DFT results

crystal	symmetry	system	lab value	functional	volume [Å3/atom]
NaNbS2	P63/mmc	-1.5% biaxial strain in the (11-20) plane	unstrained NaNbS2 (P63/mmc): volume = 17.81 Å³/atom (diffraction)	PBEsol	17.1
WHf2SiO8	P3m1, trigonal	at a pressure of 4 GPa	-	MACE-MPA-0 (machine-learned potential)	24.9
In2PAs	I-42d, tetragonal	+0.5% uniaxial deformation along [001]	-	GFN1-xTB (tight binding)	27.3
GaAlPSb	R3m	-	-	PBE	25.5
Zr3GeO8	I-42m, tetragonal	-0.8% biaxial strain parallel to (001)	unstrained Zr3GeO8 (I-42m): volume = 10.91 Å³/atom (diffraction)	rigid-ion Morse (force field)	10.9
CdSnO3 (cadmium metastannate)	C2/m, monoclinic	+0.8% biaxial strain parallel to (100)	-	PBEsol	13.9
Sn2C5Si	R3m, rhombohedral	-	-	PBE	12.6
β-Sn	I41/amd	+2% biaxial strain in the (001) plane	unstrained Sn (I41/amd): volume = 27.06 Å³/atom (298 K, diffraction)	PET-OMat-S (machine-learned potential)	29.4
Ba3HfTi2O9	Cm	-1.5% biaxial strain in the (001) plane	-	MACE-MPA-0 (machine-learned potential)	13.5
Ba2TiZrO6	P4/mmm, tetragonal	-2% uniaxial deformation along [100]	-	r2SCAN	13.6
BiTe (bismuth monotelluride)	P63/mmc, hexagonal	initial structure: wurtzite	BiTe (P-3m1): volume = 33.89 Å³/atom (diffraction)	GFN1-xTB (tight binding)	38.7
W2Mo2Se7Te	P3m1, trigonal	-1.5% biaxial strain parallel to (0001)	-	GFN1-xTB (tight binding)	18.7